Q: What does DFT-PBEsol give for rocksalt potassium chloride (Fm-3m, No. 225)?
A: The bulk modulus is 18 GPa.
In experiments on it, the bulk modulus is 18.1 GPa.

Q: What does HSE06+D3 give for Cs2W3O9(TeO3) (P63) (remark: of the electrons alone, at long wavelengths)?
A: The refractive index is 1.98 and the birefringence is 0.123.

Q: What does vdW-DF-cx give for ThCr2Si2-type LaPd2As2?
A: The longitudinal speed of sound is 4.46 km/s, the transverse speed of sound is 2.19 km/s and the Debye temperature is 273 K.
As measured, LaPd2As2 (I4/mmm) has a Debye temperature of 261 K (ThCr2Si2 type, collapsed tetragonal, calorimetric).

Q: What does revPBE+D3 give for perovskite gadolinium scandate?
A: The static dielectric constant is 28.4.
In the lab, it shows a static permittivity of 23.8 (capacitance at room temperature).

Q: What does PBE0 give for Ba2In2Se5 (Pbca, No. 61)?
A: The calculated band gap is 3.03 eV.

Q: What does optB86b-vdW give for cesium manganese bromide (CsMnBr3) (P63/mmc, No. 194)?
A: The formation energy is -1.30 eV/atom.

Q: What does vdW-DF3-opt2 give for Tl2TeI6 (P21/c, No. 14)?
A: The formation energy is -0.37 eV/atom.

Task: estimate the DFT (LDA) result for rocksalt silver bromide (Fm-3m, No. 225).
Answer: formation energy -0.24 eV/atom
As measured, AgBr (Fm-3m) has a formation enthalpy of -100 kJ/mol, or -0.518 eV/atom (298 K).

Q: What does LAK give for bismuth copper oxyselenide (BiCuOSe) (P4/nmm, No. 129)?
A: The lattice constant a is 3.981 Å and the lattice constant c is 9.301 Å.
Measurements on it find a = 3.927, c = 8.929 Å (ZrCuSiAs type).

Q: What does DFT (LDA) give for YAG (YAG)?
A: The elastic constant C33 is 344 GPa, the elastic constant C44 is 112 GPa and the elastic constant C66 is 112 GPa.
Experiment gives it a C44 of 115 GPa (cubic).

Q: What does PET-MAD (a learned potential that was trained on r²SCAN), at its own relaxed structure and not DFT's give for tetragonal strontium molybdate?
A: The volume is 14.6 Å³/atom.
As measured, SrMoO4 (I41/a) has a volume of 14.71 Å³/atom (diffraction).

Task: estimate the PET-OMATPES (a learned potential that was trained on r²SCAN), at its own relaxed structure and not DFT's result for CeIr2 (Fd-3m).
Answer: formation energy -0.85 eV/atom

Task: estimate the DFT (r2SCAN) result for rocksalt sodium fluoride.
Answer: elastic constant C33 119 GPa, elastic constant C44 28.9 GPa and elastic constant C66 28.9 GPa
Measurements on it find a C44 of 28.99 GPa (4.2 K).

Q: What does OFR2 give for full-Heusler Ru2TiSn?
A: The calculated band gap is 0.05 eV.

Q: What does RPBE give for HfAg (P4/nmm)?
A: The lattice constant a is 3.471 Å and the lattice constant c is 6.743 Å.

Q: What does r²SCAN+U, harmonic give for ilmenite NiTiO3 (R-3) (remark: with Born charges and ε∞ in PBEsol+U)?
A: The highest phonon at Γ with LO-TO splitting is 762 cm⁻¹.

Q: What does DD-RSH-CAM with spin-orbit coupling give for cubic rubidium hexabromostannate (after r2SCAN+rVV10 structural relaxation)?
A: The calculated band gap is 3.58 eV.

Q: What does rev-vdW-DF2 give for CeIn3 (Pm-3m, No. 221)?
A: The formation energy is -0.42 eV/atom.
In experiments on it, the formation enthalpy is -47.88 kcal/mol (AuCu3 type, 298 K, DTA).

Task: estimate the BEEF-vdW result for C15 ZrCr2 (Fd-3m).
Answer: magnetic moment 0.00 μB/atom

Task: estimate the DFT (r2SCAN) result for CdCl2-type cobalt chloride.
Answer: spin moment of Co 2.61 μB
When CoCl2 (R-3m) is measured, the ordered moment is 3 μB (for Co, neutron diffraction).

Task: estimate the DFT (LDA) result for body-centered cubic tantalum.
Answer: elastic constant C33 303 GPa, elastic constant C44 72.7 GPa and elastic constant C66 72.7 GPa
Experiment gives it a C44 of 82.5 GPa (single crystal).

Q: What does SCAN give for alpha-zirconium?
A: The longitudinal speed of sound is 4.75 km/s, the transverse speed of sound is 2.43 km/s and the Debye temperature is 282 K.
When Zr (P63/mmc) is measured, the longitudinal speed of sound is 4.65 km/s (polycrystal, 293 K), the transverse speed of sound is 2250 m/s, or 2.25 km/s (hexagonal, 298 K) and the Debye temperature is 291 K (α (hcp)).

Q: What does B3LYP give for tetradymite-type Sb2Te2Se (R-3m, No. 166) (remark: it relaxed far from the starting structure)?
A: The lattice constant a is 4.295 Å and the lattice constant c is 47.546 Å.
In experiments on Sb2Te2Se (R-3m), a = 4.188, c = 29.937 Å (tetradymite type).

Task: estimate the rev-vdW-DF2 result for GdB6 (Pm-3m).
Answer: calculated band gap 0.00 eV

Task: estimate the optB88-vdW result for ZnCr2O4 (Fd-3m).
Answer: lattice constant a 8.354 Å
In experiments on ZnCr2O4 (Fd-3m), a = 8.327 Å (spinel, X-ray diffraction).

Task: estimate the HSE06 with spin-orbit coupling result for strontium lithium nitridoaluminate (LiSrAl3N4) (P-1, No. 2) (at the r²SCAN equilibrium geometry).
Answer: calculated least direct gap 4.39 eV

Q: What does BEEF-vdW give for L21 Co2VGa?
A: The volume is 12.1 Å³/atom.
In experiments on it, the volume is 12.08 Å³/atom (diffraction).

Q: What does vdW-DF-cx give for 1T-chromium ditelluride?
A: The volume is 24.7 Å³/atom.

Q: What does r²SCAN+D4 give for AgVO2(IO3)2 (Pccn)?
A: The formation energy is -0.96 eV/atom.

Task: estimate the rVV10 result for GdPd (Cmcm, No. 63).
Answer: volume 23.5 Å³/atom
In experiments on it, the volume is 22.41 Å³/atom (diffraction).

Q: What does DFT-PBEsol give for manganese phosphorus trisulfide (MnPS3) (C2/m, No. 12)?
A: The spin moment of Mn is 4.06 μB.
As measured, MnPS3 (C2/m) has an ordered moment of 4.43 μB (monoclinic layered, antiferromagnetic, for Mn, neutron powder diffraction).

Q: What does revTPSS give for CoGa3 (P42/mnm)?
A: The spin moment of Co is 0.00 μB.